Simulation summary

According to r²SCAN+rVV10, Tl4RbCl5 (P21) has a volume of 31.2 Å³/atom. According to r²SCAN+U, VCdF4 (P21/c) has a volume of 12.5 Å³/atom. At the r²SCAN level, Fe3CdS4 (P-43m) shows a volume of 20.7 Å³/atom. According to r²SCAN+U, NiRb3Cl5 (P63/mcm) has a volume of 27.7 Å³/atom. According to r²SCAN, PtNa2P (Cmcm) has a volume of 20.1 Å³/atom. At the r²SCAN+U+rVV10 level, MoLi2Cl6 (R-3) shows a volume of 21.4 Å³/atom. According to PBE, Zr2NiNaF11 (C2/m) has a volume of 14.6 Å³/atom. Measurements on Zr2NiNaF11 (C2/m) find a volume of 13.85 Å³/atom (293 K, diffraction). At the HSE06+D3 level, Cu3I2Cl (C2/m) shows a volume of 23.7 Å³/atom.